DFT results

LDA gives anti-CdI2-type CTa$_{2}$ a volume of 13 Å³ per atom. When CTa2 (P-3m1) is measured, the volume is 13.77 Å³/atom (293 K, diffraction).